Calculations on AuKS in No. 63 with HSEsol yield a calculated smallest valence-to-conduction band separation at the same k-point of 3.12 eV, a theoretical density of 5.47 g/cm3 and a formation energy ΔEcp relative to the most competing phases of 5 meV atom⁻¹.
With HSE06, we obtain for GeAs2Te4 in R-3m a calculated smallest valence-to-conduction band separation at the same k-point of 0.59 eV.
With HSE06, we obtain for LaCl2F in P63/mmc a calculated smallest valence-to-conduction band separation at the same k-point of 5.88 eV.
With r2SCAN, we obtain for bismuth sodium titanate in No. 26 a calculated smallest valence-to-conduction band separation at the same k-point of 2.80 eV. Experimentally, Bi0.5Na0.5TiO3 (rhombohedral perovskite, R3c) has a band gap of 3.3 eV.
With HSE06, we obtain for SC16 cuprous chloride a calculated smallest valence-to-conduction band separation at the same k-point of 2.18 eV. When CuCl (zincblende, F-43m) is measured, the band gap is 3.43 eV (4.2 K, direct).
With HSE06, we obtain for LaLiS₂ in No. 33 a calculated smallest valence-to-conduction band separation at the same k-point of 3.12 eV.
Calculations on CuHS in No. 198 with HSEsol yield a calculated smallest valence-to-conduction band separation at the same k-point of 3.35 eV, a theoretical density of 3.26 g/cm3 and a formation energy ΔEcp relative to the most competing phases of 6 meV atom⁻¹.
With HSE06, we obtain for BeSiF₆ in No. 148 a calculated smallest valence-to-conduction band separation at the same k-point of 10.92 eV, a theoretical density of 3.31 g/cm3 and a formation energy ΔEcp relative to the most competing phases of 155 meV atom⁻¹.
Calculations on SnLiF₃ in No. 148 with HSE06+D3 yield a calculated smallest valence-to-conduction band separation at the same k-point of 4.65 eV, a theoretical density of 4.01 g/cm3 and a formation energy ΔEcp relative to the most competing phases of 35 meV atom⁻¹.
With HSE06, we obtain for AsOBr in No. 5 a calculated smallest valence-to-conduction band separation at the same k-point of 4.10 eV.
With HSE06, we obtain for NiNa₂F₆ in No. 150 a calculated smallest valence-to-conduction band separation at the same k-point of 4.73 eV and a theoretical density of 3.00 g/cm3.
Calculations on Mg₂Li₂GeO₅ in No. 36 with HSE06 yield a calculated smallest valence-to-conduction band separation at the same k-point of 4.25 eV.
Calculations on ZnIn2S4 in Imma with PBE yield a calculated smallest valence-to-conduction band separation at the same k-point of 0.46 eV. As measured, ZnIn2S4 (hexagonal, P63mc) has a band gap of 2.4 eV (powder, UV-vis diffuse reflectance).
With PBE, we obtain for CrSbS3 in Pnma a calculated smallest valence-to-conduction band separation at the same k-point of 1.24 eV.
Calculations on YAlTeO6 in P312 with r2SCAN yield a calculated smallest valence-to-conduction band separation at the same k-point of 4.64 eV.
With HSE06, we obtain for zirconium germanate in No. 141 a calculated smallest valence-to-conduction band separation at the same k-point of 6.31 eV.
With HSE06, we obtain for Ac₂BaSi₂O₈ in No. 166 a calculated smallest valence-to-conduction band separation at the same k-point of 5.92 eV.
Calculations on Li₃PO₂F₄ in No. 121 with HSE06 yield a calculated smallest valence-to-conduction band separation at the same k-point of 8.09 eV, a theoretical density of 2.14 g/cm3 and a formation energy ΔEcp relative to the most competing phases of 9 meV atom⁻¹.
Calculations on PBr3 in Pnma with r2SCAN+D4 yield a calculated smallest valence-to-conduction band separation at the same k-point of 3.49 eV.
Calculations on Sr2CaGeH2 in Cmcm with r2SCANh yield a calculated smallest valence-to-conduction band separation at the same k-point of 1.09 eV, a theoretical density of 3.37 g/cm3 and a formation energy ΔEcp relative to the most competing phases of 63 meV atom⁻¹.
With PBE, we obtain for CaGe₂F₆ in No. 84 a calculated smallest valence-to-conduction band separation at the same k-point of 4.66 eV.
Calculations on VLi₃S₄ in No. 121 with HSE06 yield a calculated smallest valence-to-conduction band separation at the same k-point of 2.81 eV.
Calculations on PtCs₂Te in No. 164 with HSE06 yield a calculated smallest valence-to-conduction band separation at the same k-point of 1.87 eV.
Calculations on tetragonal V₂MnO₄ in No. 88 with r2SCAN+U yield a calculated smallest valence-to-conduction band separation at the same k-point of 1.39 eV.
With PBE, we obtain for Mg₄N₂Te in No. 227 a calculated smallest valence-to-conduction band separation at the same k-point of 1.97 eV.
Calculations on Li2ZnO2 in Pm with r2SCAN yield a calculated smallest valence-to-conduction band separation at the same k-point of 2.19 eV.
With r2SCAN, we obtain for Cd2B2O5 in P-1 a calculated smallest valence-to-conduction band separation at the same k-point of 3.19 eV.
With HSEsol, we obtain for CABB in No. 63 a calculated smallest valence-to-conduction band separation at the same k-point of 1.43 eV, a calculated band gap with SOC of 0.85 eV, a theoretical density of 5.00 g/cm3 and a formation energy ΔEcp relative to the most competing phases of 27 meV atom⁻¹. In the lab, Cs2AgBiBr6 (Fm-3m) shows a smallest direct gap of 2.5 eV (film, optical absorption). In the lab, Cs2AgBiBr6 (cubic double perovskite, Fm-3m) shows a band gap of 2.22 eV (powder, UV-Vis absorption).
With PBE, we obtain for TaAlEu₂O₆ in No. 148 a calculated smallest valence-to-conduction band separation at the same k-point of 0.22 eV.
With r2SCAN+U, we obtain for NaCuNiF6 in P21 a calculated smallest valence-to-conduction band separation at the same k-point of 1.51 eV.
With HSE06, we obtain for CrBeO₃H in No. 164 a calculated smallest valence-to-conduction band separation at the same k-point of 4.21 eV.
With r2SCAN, we obtain for CuTcKH₉ in No. 38 a calculated smallest valence-to-conduction band separation at the same k-point of 3.09 eV.